Within WC, MoWGe4 (molybdenum tungsten germanide) in Cmmm, orthorhombic (at a pressure of 6 GPa) is found to have a mean atomic volume of 14.5 Å^3/atom.
Experimentally, SiC (P3m1) has a volume of 10.34 Å³/atom (diffraction). Within MEAM (force field), 10H-SiC in P3m1 is found to have a mean atomic volume of 10.4 Å^3/atom.